With r2SCAN, we obtain for intermetallic CoPt in Pmma, no. 51 (P = 20 GPa) a volume per atom of 12 Å³/atom. Measurements on CoPt (P4/mmm) at ambient pressure find a volume of 13.34 Å³/atom (diffraction). With PBEsol, we obtain for the titanium chromium nitride Ti3CrN2 in Imma, no. 74 a volume per atom of 11 Å³/atom. With r2SCAN, we obtain for AuAg2In4 in C2/m a volume per atom of 22 Å³/atom. With HSE06, we obtain for NiCoGe in I4mm (remark: doubtful: it relaxed to a cell whose proportions differ from the given one's by over 8%) a volume per atom of 12 Å³/atom. Calculations on the manganese iron phosphide MnFe3P4 in Pmm2, no. 25 with PET-OMat-S (machine-learned potential) yield a volume per atom of 12 Å³/atom. Calculations on intermetallic Au2In2Bi in P3m1, no. 156 with r2SCAN yield a volume per atom of 25 Å³/atom. Calculations on intermetallic Co7Au in Fm-3m, no. 225 with BEEF-vdW yield a volume per atom of 12 Å³/atom. With PBEsol, we obtain for MgPbSeTe in P2/m, no. 10 a volume per atom of 27 Å³/atom. Calculations on Br in Cmce with r²SCAN+D3(BJ) yield a volume per atom of 31 Å³/atom. As measured, it has a volume of 33.99 Å³/atom (250 K, diffraction). With PBEsol, we obtain for Ba3Sb2P in P-62m, no. 189 a volume per atom of 38 Å³/atom. With r2SCAN, we obtain for the cadmium zinc mercury oxide Cd3ZnHg2O6 in C2/m, no. 12 (C2/m ordered phase, 67% dissimilar pairs) a volume per atom of 14 Å³/atom. With PET-OMat-S (machine-learned potential), we obtain for L12 Pt3Co a volume per atom of 15 Å³/atom. Measurements on Pt3Co (Pm-3m) find a volume of 14.06 Å³/atom (diffraction). With PBEsol, we obtain for intermetallic Nb3Sn2 in P4/mbm, no. 127 a volume per atom of 19 Å³/atom. Calculations on the silver lanthanum selenide AgLaSe2 in R-3m, no. 166 with PBEsol yield a volume per atom of 25 Å³/atom. With MACE-MPA-0 (machine-learned potential), we obtain for Cd3SiO in Imma, no. 74 a volume per atom of 19 Å³/atom. Calculations on Hg2Cd2Se3Te in R3m, no. 160 with PBEsol yield a volume per atom of 30 Å³/atom. Calculations on NiAu4Cu3 in Pmmm with PBEsol yield a volume per atom of 14 Å³/atom. With LAK, we obtain for BeCN2 in I-42d, no. 122 a volume per atom of 10 Å³/atom. Calculations on Sn3Pb3Se2Te4 in C2/m, no. 12 with PET-MAD-S 1.6 (machine-learned potential) yield a volume per atom of 32 Å³/atom. Calculations on intermetallic WRu8 in I4/mmm, no. 139 with LDA yield a volume per atom of 13 Å³/atom. Calculations on MgMoMn2B4 in Pmmm with PBEsol yield a volume per atom of 9 Å³/atom. Calculations on intermetallic Ta4V3 in P6/mmm, no. 191 with r2SCAN yield a volume per atom of 16 Å³/atom. Calculations on GeHfO3 in Pm-3m, no. 221 (P = 12 GPa) with HSE06 yield a volume per atom of 13 Å³/atom. Calculations on Mg4TeSeS10 in P-1, no. 2 with PBEsol yield a volume per atom of 21 Å³/atom.